Simulation summary

Within r²SCAN, Sn2GeC7 in #44 is found to have a volume per atom of 11.7 A^3/atom. A sheet of PbSe (+0.5% uniaxial strain in its plane, at right angles to a shortest lattice vector) was studied in r²SCAN (remark: doubtful), where its orientationally averaged effective hole mass (harmonic average) equals 0.146 m_0. TiTaC in #74 was studied in rSCAN, where its DOS within ~0.4 eV of EF equals 0.570 states/eV per atom. Within r²SCAN, Pb2ZrNbO6 in P4/mmm is found to have a volume per atom of 13.9 A^3/atom. Within GGA-PBEsol, Mg5HgO6 in #65 (under 5 GPa) is found to have a DOS within ~0.4 eV of EF of 0.023 states/eV per atom. Within PBE+D3(BJ), BiSbTe3 in #8 (remark: doubtful: the gap is so narrow that the bands may be crossed or inverted) is found to have a calculated band gap Eg of 0.08 eV. Within PBE+D3, LuTlPI in R3m is found to have an orientationally averaged effective hole mass (harmonic average) of 0.459 m_0. rock-salt ScSb in #225 was studied in DFT-LDA, where its volume per atom equals 23.7 A^3/atom. Experiment gives ScSb (Fm-3m) a volume of 25.14 Å³/atom (diffraction). Au5Cl3Br2 in #71 was studied in r²SCAN, where its DOS within ~0.2 eV of EF equals 0.168 states/eV per atom. Within GGA-PBE, Sr3Ni8Pb3 in #58 is found to have a maximum site-projected spin moment of 0.000 μB. GeGaInSe4 in #119 was studied in MACE-MPA-0 (machine-learned potential), where its volume per atom equals 24.7 A^3/atom. Within PET-MAD-S 1.6+D3(BJ) (machine-learned potential), HfSeS in #164 ((0001)-plane biaxial strain: +3%, cell clamped out of plane) (remark: without LO-TO splitting) is found to have a highest Γ-point phonon frequency of 303 cm-1.